Simulation summary

| formula | space group | system | theory | remark | result | measured |
|---|---|---|---|---|---|---|
| HfWS<sub>3</sub>Se | - | nanosheet | HSE06 | doubtful: this k-mesh is coarse for a metal | WF 6.3 eV | - |
| MgHgZn2O4 | P3m1 | - | r2SCAN0 | - | calculated smallest valence-to-conduction band gap at the same k-point 1.827 eV | - |
| monoclinic WNiO<sub>4</sub> | - | +1.5% [001] uniaxial strain | r2SCAN | - | maximum local spin moment 1.649 Bohr magnetons | WNiO4 (P2/c): ordered moment 2.25 μB (for Ni, by neutron diffraction, on a single crystal) |
| ordered CdS<sub>0.5</sub>Se<sub>0.5</sub> | Cm | biaxially strained by +0.5% in the (100) plane | PBE0 | - | calculated energy gap 2.3 eV | - |
| PbSnSi | P3m1 | - | PET-MAD-S 1.6 (machine-learned potential) | doubtful: it relaxed to a cell whose proportions differ from the given one's by over 8%; without LO-TO splitting | maximum zone-center phonon frequency (no LO-TO splitting) 434 cm^-1 | - |
| Laves phase Bi<sub>2</sub>K | - | - | LDA | doubtful | density of states within about 0.2 eV of the Fermi energy 0.605 states/eV per atom | - |
| Ir<sub>2</sub>RuTiO<sub>8</sub> | Pmmm | - | MACE-MPA-0 (machine-learned potential) | - | atomic volume 11 Å³/atom | - |
| AlCl3 | C2/m | at 4 GPa | r2SCAN | - | hole effective mass m<sub>h</sub>* harmonically averaged over directions 1.285 m0 | - |
| ordered Ge<sub>1.5</sub>Si<sub>1.5</sub>C | P3m1 | - | WC | - | density of states within about 0.2 eV of the Fermi energy 0.283 states/eV per atom | - |
| In2GaAlS6 | R3, rhombohedral | - | PBE | - | heat of formation -0.6 eV atom⁻¹ | - |
| In<sub>4</sub>Te<sub>2</sub>SeS | P3m1 | (0001)-plane biaxial strain: -1.5%, cell clamped out of plane | HSE06 | - | calculated energy gap 0.7 eV | - |
| ordered Si<sub>0.5</sub>Ge<sub>2.5</sub>N<sub>4</sub> | Pm | +0.75% [001] uniaxial strain | HSE06@PBE | - | calculated energy gap 4.0 eV | - |
| BePdF6 | R-3 | -3.6% biaxial strain in the (0001) plane | HSE06@PBE | - | calculated energy gap 3.7 eV | - |
| beta-Si<sub>3</sub>N<sub>4</sub> | - | +2% [0001] uniaxial strain | PBEsol | - | atomic volume 11 Å³/atom | unstrained Si3N4 (P63/m): volume 10.39 Å³/atom (200 K, diffraction) |
| ordered AlP<sub>0.25</sub>As<sub>0.75</sub> | Cm | biaxially strained by -0.75% in the (001) plane | MACE-MPA-0+D3(BJ) (machine-learned potential) | - | atomic volume 22 Å³/atom | - |
| ScLuYLaO<sub>6</sub> | R3 | - | PBE | - | hole effective mass m<sub>h</sub>* harmonically averaged over directions 1.368 m0 | - |
| zinc-blende ZnSe | F-43m | - | PBE | - | atomic volume 24 Å³/atom | volume 22.76 Å³/atom (diffraction) |
| Zn<sub>2</sub>Cd<sub>4</sub>SeS<sub>5</sub> | P3m1 | - | PBEsol | - | calculated smallest valence-to-conduction band gap at the same k-point 0.648 eV | - |
| SnMgSe<sub>2</sub> | P4/mmm | - | r2SCAN+rVV10 | - | calculated energy gap 0.0 eV | - |
| NbYBe<sub>2</sub>Si<sub>2</sub> | P-3m1 | (0001)-plane biaxial strain: +2%, cell clamped out of plane | PBE | - | density of states within about 0.2 eV of the Fermi energy 0.220 states/eV per atom | - |
| FeBi<sub>2</sub>ScO<sub>6</sub> | R3 | - | PBE | doubtful | effective mass of electrons 3.61 m0 | - |
| Mg<sub>2</sub>PCl | R3m | - | HSE06 | - | calculated energy gap 1.0 eV | - |
| CoCu3 | Pmmm | - | PBEsol | - | density of states within about 0.2 eV of the Fermi energy 0.847 states/eV per atom; average band velocity magnitude at E<sub>F</sub> 3.057 10⁵ m/s; degree of spin polarisation around E<sub>F</sub> -62.57 %; maximum local spin moment 1.448 Bohr magnetons | - |
| ZrTiBa<sub>2</sub>O<sub>6</sub> | P4/mmm | uniaxial ε_[100] = +2%, ε<sub>⊥</sub> = 0 | PBEsol | - | strain-induced change in total energy 4.780 meV atom⁻¹; σ<sub>uniaxial</sub> (tensile > 0) 5.918 GPa | - |
| Sn<sub>2</sub>AlLiAs<sub>4</sub> | I-4 | 3 GPa | PBE | - | lattice parameter a 5.808 Å; c lattice constant 11.80 Å; density ρ 4.765 g/cc; average nearest-neighbor distance 2.475 Å; mean As-site bond distance (CN = 4) 2.532 Å | - |
| MoTaSe<sub>3</sub>Te | - | nanosheet | LDA | - | density of states within about 0.2 eV of the Fermi energy 0.693 states/eV per atom | - |
| VNbO<sub>5</sub> | Cm | under +2.25% shear between [010] and [100] | rSCAN | - | calculated smallest valence-to-conduction band gap at the same k-point 2.298 eV | - |
| CoMoSi | P-62m | -0.75% [11-20] uniaxial strain | PBE | - | average lateral strain 0.241 % | - |
| ZnNiO<sub>2</sub> | Cm | - | revPBE | not the ground state | total magnetic moment per atom 0.0 μB per atom | - |
| t-ZrO<sub>2</sub> | - | biaxially strained by +0.75% in the (110) plane | PBE | without LO-TO splitting | maximum zone-center phonon frequency (no LO-TO splitting) 615 cm^-1 | unstrained ZrO2 (tetragonal, P42/nmc): highest zone-centre phonon 648 cm⁻¹ (powder, Raman spectroscopy) |
| ZrSiC<sub>2</sub> | P3m1 | - | r2SCAN | doubtful | effective mass of electrons 0.76 m0 | - |
| In<sub>9</sub>Co<sub>2</sub>K | P6/mmm | 2 GPa | vdW-DF | - | density of states within about 0.4 eV of the Fermi energy 0.429 states/eV per atom | - |